Calculated properties

compound; space group; system; functional; remark; result; measured
CSV2; P63/mmc; Cr_V, 1 in every 16 substituted; PBEsol; -; "lattice constant a 3.072 Å; lattice constant c 10.65 Å; mean distance from the doped site to its 3 nearest neighbours 1.990 Å; change in volume per atom -0.232 %"; -
CoPd2; C2/m; -; HISS; -; "density of states within about 0.2 eV of the Fermi level 0.253 states/eV per atom; spin polarisation near the Fermi level -26.86 %; largest spin moment on one atom 2.504 μB"; -
FeGa3Mg2(10-10); P63/mmc; 9.0 Å thick layer; r2SCAN; -; net magnetic moment 0.39 μB/atom; -
Ba2FInO3(100); P4/nmm; 10.4 Å thick layer; HSE06; -; surface energy 0.70 J/m2; -
GePt9Ti2; P4/mmm; Au_Pt (site 1 of 4), 1 in every 18 substituted; r2SCAN; -; substitution energy 0.91 eV; -
BrFOSn2(110); Cmme; 7.7 Å thick layer; r2SCAN; -; surface energy 0.20 J/m2; -
AgInSr3; Cmcm; -; PET-MAD-S 1.6 (machine-learned potential); -; formation energy -0.33 eV/atom; -
Ir2PdTi3; P4/mmm; V_Ir (q = 0), periodic cell with 24 atoms; r2SCAN; -; "mean outward shift of the defect site's first shell of neighbours -0.041 Å; largest shift of a host atom 0.196 Å"; -
CrCo7; Fm-3m; -; r2SCAN; -; "density of states within about 0.4 eV of the Fermi level 0.907 states/eV per atom; spin polarisation near the Fermi level -8.12 %; largest spin moment on one atom 2.314 μB"; -
Cu2GeHgS2Se2; C2; Te_Se, 1 in every 8 substituted; r2SCANh; -; "computed widest gap near the Fermi level 0.687 eV; computed gap between filled and empty levels 0.687 eV"; -
K3ScCl6; R-3; -; LDA; -; "computed widest gap near the Fermi level 4.017 eV; computed gap between filled and empty levels 4.017 eV"; -
Sn2HgS3; I4/mmm; (001) surface, 17.7 Å film; HSE06; doubtful: it includes the strain energy of another functional's geometry; surface energy 0.11 J/m2; -
BaNi4O8; R-3m; Mg substituting for Ni (site 2 of 2), 1 in 8; r2SCAN+rVV10; doubtful: the cells may differ in a second way, such as a distortion that only some of them made, so their differences needn't come from the stated change; largest spin moment on one atom 0.849 μB; -
CuNi2(001); I41/amd; 5.2 Å thick layer; PBEsol+DMFT; -; computed band gap 0.00 eV; -
HfLaNO2; I212121; V_La (q = 0), periodic cell with 30 atoms; HSE06; doubtful: a hybrid seldom loses a moment, so this one has probably kept a false state from its start; "computed widest gap near the Fermi level 3.713 eV; computed gap between filled and empty levels 0.000 eV; net spin moment of the cell 0.001 μB; largest spin moment on one atom 0.010 μB"; undoped HfLaNO2 (Pnma): band gap = 3.35 eV
Mo3SeTe7V; P3m1; Sb_Te (site 6 of 7), 1 in every 21 substituted; r2SCAN; -; "net spin moment of the cell 3.923 μB; largest spin moment on one atom 1.496 μB"; -
1T''-vanadium ditelluride; -; -; rMS-RPBEl; -; net magnetic moment 0.45 μB/atom; -
Ge2MgSrZn2(11-20); P-3m1; 10.7 Å thick layer; r2SCAN; -; surface energy 0.70 J/m2; -
Ca2SnTe3(11-20); P-3m1; 6.7 Å thick layer; PBEsol; -; ionization energy 3.90 eV; -
AgInSn(110); F-43m; 11.7 Å thick layer; WC; -; surface energy 0.69 J/m2; -
Cu4Pd4Pt; I4/mmm; -; EAM (force field); -; volume 13.4 Å³/atom; -
AuHfTa(100); P4/nmm; 6.9 Å thick layer; optB88-vdW; -; work function 4.09 eV; -
HfLa2O6Sr; R3; -; HSE06; -; "lattice constant a 6.001 Å; lattice constant c 15.30 Å"; -
Br3K2Tl(010); Immm; 6.5 Å thick layer; TASK; -; ionization energy 5.96 eV; -